Simulation summary

Within WC, Li2 Lu1 Mg1 (Fm-3m) (remark: doubtful: it includes the strain energy of another functional's geometry) is found to have a heat of formation of 0.13 eV per atom. Within MACE-MPA-0 (machine-learned potential), YScSi2O7 (C2) is found to have a mean atomic volume of 12.5 Å³ per atom. A neutral Co vacancy in B2 CoAl (Pm-3m) (32-atom cell, Co-rich) was studied in DFT-PBE, where its formation energy E_f equals 1.29 eV. Within PBE+D3, the Ag3 Br2 I1(110) surface (I4/mmm) (11.6 Å thick film) (remark: doubtful: it includes the strain energy of another functional's geometry) is found to have a surface energy σ of 0.31 J m-2. Neutral interstitial hydrogen (H(i)) in argutite (GeO2) (Ge-rich limit, 24-atom supercell) was studied in MACE-MPA-0 (machine-learned potential), where its formation energy E_f equals 0.33 eV. As1 Bi1 Br1 Na1 (R3m) was studied in DFT (LDA) (remark: doubtful: it includes the strain energy of another functional's geometry), where its heat of formation equals -0.77 eV per atom. Within rev-vdW-DF2, substitutional arsenic on the selenium site (As(Se)) (site 2 of 3) in Pd2 S1 Se3 (Pc) (doped with 16.7% arsenic) is found to have a lattice parameter along the a axis of 6.117 Å, a unit-cell parameter b of 6.174 Å, a cell length c of 6.115 Å and a mean distance between the dopant and its 3 nearest neighbours of 2.492 Å. Within PBE+D3(BJ), 1T-HfSe2 (P-3m1) is found to have a calculated minimum direct energy gap of 1.369 eV. Experimentally, HfSe2 (P-3m1) has a smallest direct gap of 2.02 eV (1T, reflectivity). Al1 As1 In1 P1 (R3m) was studied in DFT-PBEsol (remark: doubtful: it includes the strain energy of another functional's geometry), where its heat of formation equals -0.30 eV per atom. the Al1 As2 In2 Sb1(11-20) surface (P3m1) (8.7 Å thick film) was studied in DFT-HSE06, where its E_vac − E_CBM equals 3.71 eV. Ge1 O4 Pb1 (Cmmm) was studied in DFT-r2SCAN (remark: doubtful: it includes the strain energy of another functional's geometry), where its heat of formation equals -1.34 eV per atom. Within rev-vdW-DF2, MoSeTe (P63mc) is found to have a heat of formation of -0.43 eV per atom. A neutral vacancy on the silver sublattice (V(Ag)) in Ag3 Al1 (Pm-3m) (32-atom supercell) was studied in PBE+D3(BJ), where its mean density of states in a window of roughly ±0.4 eV centred on E_F equals 0.329 states/eV per atom. Within DFT-PBEsol, a neutral vacancy on the oxygen sublattice (V(O)) (site 1 of 4) in Li1 Na1 O4 Y2 (P21) (32-atom supercell, elemental reference states) is found to have a formation energy E_f of 6.56 eV. Cd1 Mg1 O5 Zn3 (R3m) was studied in DFT-PBE, where its heat of formation equals -1.56 eV per atom. the Al1 Cu2 In1 O4(10-10) surface (P-3m1) (5.3 Å thick film) was studied in DFT-PBEsol, where its calculated minimum direct energy gap equals 1.183 eV. The (010) surface of TaNbO5 (Cm) (7.7 Å film) was studied in DFT-PBE, where its E_vac − E_CBM equals 3.97 eV. Pb4 Se1 Te3 (Pmmm) was studied in WC (remark: doubtful: it includes the strain energy of another functional's geometry), where its heat of formation equals -0.39 eV per atom. Within PET-MAD-S 1.6 (machine-learned potential), a neutral Zn-on-Pt antisite in Pt2AgZn (Pmmm) (under +1% of biaxial strain in the (100) plane ({100} on the underlying tetragonal axes), 32-atom cell, from the pure elements) is found to have a formation energy E_f of -0.42 eV. Within DFT-PBE, the Cu1 O1(101) surface (P42/mmc) (5.1 Å thick film) is found to have a mean density of states in a window of roughly ±0.2 eV centred on E_F of 0.722 states/eV per atom. Within DFT-PBEsol, a neutral Mg vacancy in Mg3NH3 (Pm-3m) (56-atom cell) is found to have an average outward relaxation of the first-neighbor shell around the defect of 0.119 Å and a largest displacement of a host atom of 0.153 Å. A neutral vacancy on the lanthanum sublattice (V(La)) in rock-salt LaSb (Fm-3m) (La-rich limit, 32-atom supercell) was studied in DFT-r2SCAN, where its formation energy E_f equals 6.20 eV. A neutral vacancy on the selenium sublattice (V(Se)) (site 6 of 6) in In1 Sb3 Se6 (Cm) (30-atom supercell, elemental reference states) was studied in PET-MAD-S 1.6+D3(BJ) (machine-learned potential), where its formation energy E_f equals 1.96 eV. Within optB88-vdW, Al5 Cu2 Rh5 Ti2 (P4mm) is found to have a mean density of states in a window of roughly ±0.4 eV centred on E_F of 0.505 states/eV per atom and a spin polarisation of the electronic states near the Fermi level of 1.82 %.